{"formula": "YTiSO6", "sg": "P312", "xc": "GGA-PBE", "ΔEf [eV atom⁻¹]": -2.18}
{"formula": "ordered KSn0.5Ge0.5Cl3", "sg": "#6", "xc": "r²SCAN", "minimum first-shell distance around Cl [Å]": 2.323, "longest center-to-vertex distance in the Cl coordination polyhedron [Å]": 2.562}
{"formula": "Fe2PtPdNi8", "sg": "#6", "case": "uniaxial strain ε = -4.5% along [001]", "xc": "GGA-PBE", "density of states within about 0.4 eV of the Fermi energy [states/eV per atom]": 1.091, "spin polarization near EF [%]": -55.10, "max. atomic spin moment ms [μB]": 2.939, "energy difference ΔE with respect to the unstrained lattice [meV/atom]": 13.39, "uniaxial normal stress (compression negative) [GPa]": -7.438}
{"formula": "MgZn2Te3", "sg": "#156", "xc": "MACE-MPA-0 (machine-learned potential)", "B0 [GPa]": 42}
{"formula": "ordered In0.5Al0.5P0.5Sb0.5", "sg": "#115", "case": "uniaxial strain ε = -3% along [100]", "xc": "GGA-PBEsol", "lattice parameter c [Å]": 12.20, "mass density [g/cm³]": 4.583, "average nearest-neighbour interatomic distance [Å]": 2.526, "minimum first-shell distance around Al [Å]": 2.428, "longest center-to-vertex distance in the Al coordination polyhedron [Å]": 2.631, "mean transverse normal strain [%]": 0.878}
{"formula": "chalcopyrite zinc silicon arsenide", "case": "ε_biax = -1% in the (100) plane", "xc": "GGA-PBEsol", "volume per atom [Å³/atom]": 21.1}
{"formula": "TiSiSe4", "sg": "#3", "xc": "GGA-PBE", "calculated E_gap [eV]": 0.53}
{"formula": "Sr3HfTi2O9", "sg": "#123", "case": "ε_biax = +1.6% in the (110) plane, all other strains zero", "xc": "GGA-PBEsol", "energy difference ΔE with respect to the unstrained lattice [meV/atom]": 7.807, "mean in-plane stress σ∥ (positive = tensile) [GPa]": 6.378}
{"formula": "InGaAl4N6", "sg": "#156", "case": "ε_biax = +1.5% in the (0001) plane, all other strains zero", "xc": "HSE06@PBE", "calculated direct gap Eg,dir [eV]": 2.614}
{"formula": "MoReS2Te2", "sg": "Pm", "xc": "r2SCAN+rVV10", "remark": "doubtful: it includes the strain energy of another functional's geometry", "ΔEf [eV atom⁻¹]": -0.41}
{"formula": "HgAg3", "sg": "#221", "xc": "GGA-PBE", "volume per atom [Å³/atom]": 18.9}
{"formula": "ordered Ga0.75Al0.25As", "sg": "#25", "xc": "CHGNet 0.3.0 (machine-learned potential)", "volume per atom [Å³/atom]": 23.7}
{"formula": "LaGdCuO4", "sg": "#63", "xc": "SevenNet-l3i5 (machine-learned potential)", "polycrystalline shear modulus in the Voigt-Reuss-Hill approximation [GPa]": 49.26, "VRH Young's modulus [GPa]": 130.3, "Γ-point frequency of the computational cell's topmost phonon branch [cm^-1]": 559.6, "energy difference ΔE with respect to the I4mm ordered configuration [meV/atom]": 3.502}
{"formula": "1T-SnSe2", "sg": "P-3m1", "xc": "LDA", "lowest optical-branch frequency at the BZ center (negative for an imaginary mode) [cm^-1]": 135.0}
{"formula": "InPO4", "sg": "P3121", "xc": "r²SCAN", "electron effective mass m* [m0]": 0.49}
{"formula": "Ho2Ni14Sn3", "sg": "#166", "xc": "GGA-PBE", "ΔEf [eV atom⁻¹]": -0.21}
{"formula": "orthorhombic magnesium silicon nitride", "sg": "#33", "xc": "GGA-PBEsol", "longest center-to-vertex distance in the N coordination polyhedron [Å]": 1.762}
{"formula": "Fe2CoNi", "sg": "#123", "case": "ε_biax = +1% in the (001) plane, all other strains zero", "xc": "GGA-PBEsol", "density of states within about 0.2 eV of the Fermi energy [states/eV per atom]": 1.099, "mean Fermi speed [10⁵ m/s]": 2.918, "spin polarization near EF [%]": -7.30, "max. atomic spin moment ms [μB]": 2.353}
{"formula": "BaSrHfSnO6", "sg": "#216", "xc": "HSEsol", "calculated direct gap Eg,dir [eV]": 5.703}
{"formula": "PbZn4S4Se", "sg": "#160", "xc": "MACE-MPA-0 (machine-learned potential)", "ΔEf [eV atom⁻¹]": -0.67}
{"formula": "SiSe2 (silicon diselenide)", "sg": "#180", "xc": "r²SCAN", "volume per atom [Å³/atom]": 31.7, "measured": "SiSe2 (Ibam): volume = 28.25 Å³/atom (diffraction)"}
{"formula": "Er3Co2Si3", "sg": "#63", "xc": "GGA-PBE", "ΔEf [eV atom⁻¹]": -0.77}
{"formula": "Nb2O5", "sg": "Pbam", "case": "-0.5% uniaxial strain along [010]", "xc": "HSE", "calculated direct gap Eg,dir [eV]": 4.021, "measured": "unstrained Nb2O5 (orthorhombic, Pbam): band gap = 3.5 eV"}
{"formula": "SrScSn2Si2", "sg": "#38", "case": "ε_biax = -1.5% in the (001) plane", "xc": "GGA-PBE", "calculated E_gap [eV]": 0.00}